AgYGaSn in Pmmm; r2SCAN+rVV10; formation enthalpy: -0.47 eV per atom
Ga3AlN3Sb in Cm; PET-MAD-S 1.6 (machine-learned potential); formation enthalpy: -0.26 eV per atom
LiAlTe<sub>2</sub> (lithium aluminum telluride) in P3m1, #156; DFT-PBEsol; formation enthalpy: -0.58 eV per atom
NiAu3In8 in Pm-3m; OFR2; formation enthalpy: -0.27 eV per atom
Zr<sub>2</sub>Ga in I4/mcm, #140; LAK (remark: doubtful: it includes the strain energy of another functional's geometry); formation enthalpy: -0.51 eV per atom; vs observed: formation enthalpy = -160 kJ/mol (give or take 0.022, by direct synthesis calorimetry)
Nb<sub>2</sub>HfC<sub>3</sub> in Immm, #71; DFT (LDA) (remark: doubtful: it includes the strain energy of another functional's geometry); formation enthalpy: -0.78 eV per atom
Mn5HgS2Te4 in P3m1; DFT (r2SCAN) (remark: not the ground state); formation enthalpy: -0.61 eV per atom
SrPbCl<sub>4</sub> in P4/mmm, #123; r2SCAN+rVV10; formation enthalpy: -2.18 eV per atom
SrZnGa<sub>2</sub>Sn in Imm2, #44; hybrid DFT (HSE06) (remark: doubtful: it includes the strain energy of another functional's geometry); formation enthalpy: -0.37 eV per atom
CdSnPAs in I212121; optB86b-vdW (remark: doubtful: it includes the strain energy of another functional's geometry); formation enthalpy: -0.08 eV per atom
ordered HfSn<sub>0.5</sub>Si<sub>0.5</sub>O<sub>4</sub> in Cmm2, #35; WC (remark: doubtful: it includes the strain energy of another functional's geometry); formation enthalpy: -2.82 eV per atom
K<sub>2</sub>PdS<sub>2</sub> in Cmc2<sub>1</sub>, #36; DFT (LDA) (remark: doubtful: it includes the strain energy of another functional's geometry); formation enthalpy: -1.01 eV per atom
InNi<sub>2</sub>Sn in P4/mmm, #123; r2SCAN+rVV10; formation enthalpy: -0.06 eV per atom
AgPdAu<sub>6</sub> in I4/mmm, #139; SCAN (remark: doubtful: it includes the strain energy of another functional's geometry); formation enthalpy: -0.06 eV per atom
RuZnGaAl in F-43m, #216; r2SCAN+D3(BJ)-ATM; formation enthalpy: -0.13 eV per atom
CoAuP in P4/nmm; hybrid DFT (HSE06); formation enthalpy: 0.05 eV per atom
RbNaO in R-3m, #166; DFT (r2SCAN); formation enthalpy: -1.21 eV per atom
Ca5As5P3 in Cm; DFT (r2SCAN); formation enthalpy: -1.05 eV per atom
Hf<sub>2</sub>Ta<sub>3</sub>VC<sub>6</sub> in P-3m1, #164; DFT (LDA) (remark: doubtful: it includes the strain energy of another functional's geometry); formation enthalpy: -0.76 eV per atom
Mg4S2SeTe in P4mm; hybrid DFT (HSE06) (remark: doubtful: it includes the strain energy of another functional's geometry); formation enthalpy: -1.32 eV per atom
NiCuAl<sub>2</sub> in P4/mmm, #123; AM05; formation enthalpy: -0.46 eV per atom
KInSe in Cmcm, #63; PET-MAD-S 1.6 (machine-learned potential); formation enthalpy: -0.99 eV per atom
Ti<sub>3</sub>Pt<sub>2</sub>PdCu<sub>2</sub>Al in Amm2, #38; DFT (r2SCAN); formation enthalpy: -0.66 eV per atom
MoRu<sub>2</sub>IrAl<sub>2</sub> in I4mm, #107; DFT (r2SCAN); formation enthalpy: -0.63 eV per atom
ordered Rb<sub>1.5</sub>K<sub>0.5</sub>S in P-4m2, #115; DFT (r2SCAN); formation enthalpy: -1.22 eV per atom
Sc3VP4 in P3m1; DFT (r2SCAN); formation enthalpy: -1.37 eV per atom
orthorhombic copper germanium selenide; DFT-PBEsol; formation enthalpy: -0.23 eV per atom; vs observed: formation enthalpy = -174.5 kJ/mol, or -0.3014 eV/atom (298 K, EMF)
AgCuZnSiSe4 in I-4; DFT-PBEsol; formation enthalpy: -0.35 eV per atom
BaSrPt in I4mm, #107; hybrid DFT (HSE06); formation enthalpy: -0.59 eV per atom
GaNbO<sub>4</sub> (gallium niobate) in C2/m, #12; optPBE-vdW; formation enthalpy: -2.55 eV per atom
BiSbSeTe2 in P2/m; vdW-DF3-opt1; formation enthalpy: -0.24 eV per atom
Al<sub>3</sub>BN<sub>2</sub>P<sub>2</sub> in Pm, #6; N12; formation enthalpy: -0.59 eV per atom